crystal & space group & case & theory & remark & result & observed \\
\hline
K2NaCl3 & #139 & biaxially strained by -2% in the (001) plane & vdW-DF-cx & - & hole effective mass (harmonic mean over directions) 1.753 m₀; energy relative to the unstrained structure 3.883 meV per atom; average in-plane stress (tensile positive) -1.154 GPa & - \\
molybdenum & - & external pressure of 5 GPa & TPSS & - & V/N 15.4 Å3/atom & Mo (Im-3m) at ambient pressure: volume 15.59 Å³/atom (diffraction) \\
NaLaZr2O6 & #38 & - & MACE-MPA-0 (machine-learned potential) & - & V/N 14.6 Å3/atom & - \\
CuZn2ScSe4 & I-42m & - & DFT-PBEsol & - & calculated minimum direct band gap 1.302 eV & - \\
iron arsenic sulfide & #14 & biaxially strained by +2% in the (100) plane & DFT (LDA) & - & hole effective mass (harmonic mean over directions) 1.700 m₀ & - \\
Al2SbAs & #115 & - & DFT-PBEsol & doubtful & V/N 26.0 Å3/atom & - \\
GaN & P-6m2 & - & GW (G₀W₀@PBE) & - & calculated minimum direct band gap 2.737 eV & GaN (wurtzite, P63mc): band gap 3.39 eV (298 K) \\
Cu2GaInSe4 & #82 & - & PBE0 & - & calculated energy gap 1.69 eV & - \\
InNbS4 & #187 & biaxially strained by +0.8% in the (0001) plane & DFT (LDA) & - & DOS near E_F (about ±0.2 eV) 1.034 states/eV per atom & - \\
InAl3P2As2 & Pm & +2.4% biaxial strain in the (001) plane, other dimensions held & DFT (LDA) & - & average electron effective mass 0.09 m₀ & - \\
hexagonal iron telluride & #194 & -1% axial strain in the [0001] direction & PBE+rVV10L & - & calculated energy gap 0.00 eV & - \\
AuAgSe & #47 & external pressure of 15 GPa & LDA (VWN) & - & calculated energy gap 0.00 eV & - \\
MgZn2O3 & #164 & external pressure of 3 GPa & DFT-PBE & - & static k value 19.5 & - \\
Li2VNbO6 & #148 & - & DFT-PBEsol & - & crystal density 4.295 g/cc; nearest-neighbor distance averaged over all atoms 1.906 Å; unit cell dimension a 5.094 Å; cell length c 13.09 Å; avg. NN distance at the V site (6 neighbors) 1.868 Å & - \\
RuCoAgAl & F-43m & - & DFT-PBE & without LO-TO splitting & highest optical phonon frequency at Γ 266 cm^-1 & - \\
HfSiC2 & #156 & - & rev-vdW-DF2 & - & formation enthalpy -0.17 eV atom⁻¹ & - \\
MoSn2Se6 & #12 & lattice parameters set to MoSn2S6 values & DFT (LDA) & - & DOS near E_F (about ±0.2 eV) 0.570 states/eV per atom; largest single-site spin moment (m_max) 0.000 μ_B & - \\
Zn4SnGeSi2N8 & #1 & -3% axial strain in the [100] direction & HSE06@PBE & - & calculated minimum direct band gap 3.321 eV & - \\
CaAu2ZrSe4 & I-4m2 & - & DFT-PBE & - & crystal density 7.050 g/cc; nearest-neighbor distance averaged over all atoms 2.737 Å; unit cell dimension a 5.455 Å; cell length c 13.31 Å; avg. NN distance at the Ca site (5 neighbors) 2.880 Å & - \\
ScAlN2 & P-3m1 & -0.75% biaxial strain in the (0001) plane & PET-OMAD-S (machine-learned potential) & - & V/N 9.6 Å3/atom & - \\
AuNbCGe & #160 & - & PET-MAD-S 1.6 (machine-learned potential) & - & formation enthalpy 0.21 eV atom⁻¹ & - \\
Bi2Te2O & - & 2D slab & DFT-PBE & - & nearest-neighbor distance averaged over all atoms 2.828 Å; out-of-plane distance between the outermost atoms 6.855 Å; unit cell dimension a 4.097 Å; avg. NN distance at the O site (3 neighbors) 2.427 Å & - \\
cadmium indium sulfide & #82 & - & DFT-r2SCAN & - & crystal density 4.263 g/cc; nearest-neighbor distance averaged over all atoms 2.489 Å; unit cell dimension a 5.728 Å; cell length c 11.17 Å; avg. NN distance at the S site (3 neighbors) 2.503 Å & CdIn2S4 (cadmoindite, Fd-3m): density 4.85 g/cm³ \\
PtNiAl3 & #156 & biaxially strained by +3% in the (0001) plane, cell otherwise fixed & DFT-PBE & - & nearest-neighbor distance averaged over all atoms 2.516 Å; shortest bond length from Pt to its first coordination sphere 2.524 Å; d_max from Pt to its first coordination shell 2.913 Å & - \\